HgC4N2H14Cl4 (P21/c): calculated and measured properties

Volume: measured: 10.93 Å³/atom (293 K, diffraction) | calculated: r2SCAN+rVV10 10.73 Å³/atom; r2SCAN+D4 10.88 Å³/atom